Calculated properties

| compound | space group | case | theory | V/N [Å^3/atom] | measured |
|---|---|---|---|---|---|
| MgGeN2 | P21/c | +1% biaxial strain in the (010) plane | RPBE | 13.3 | - |
| TiPtSi (titanium platinum silicide) | F-43m, No. 216 | - | PBEsol | 16.6 | - |
| ordered Zr₀.₅Ti₀.₅Si | Pmmm, No. 47 | - | PBE | 16.4 | - |
| YNaC₂O₆ | C2, No. 5 | - | PBE | 12.5 | - |
| ordered Ge₀.₅Si₀.₅O₂ | P-42₁m, No. 113 | +2.4% biaxial strain in the (001) plane | rigid-ion Morse (force field) | 9.2 | - |
| stannite SnCdCu₂Se₄ | I-42m, No. 121 | - | CHGNet 0.3.0+D3(BJ) (machine-learned potential) | 24.3 | volume = 24.26 Å³/atom (diffraction) |
| ordered In₁.₅Ga₀.₅O₃ | R3, No. 146 | -0.8% biaxial strain in the (0001) plane | MACE-MPA-0 (machine-learned potential) | 12.2 | - |
| ordered Ba₀.₅Ca₀.₅CuO₂ | Amm2, No. 38 | - | WC | 14.4 | - |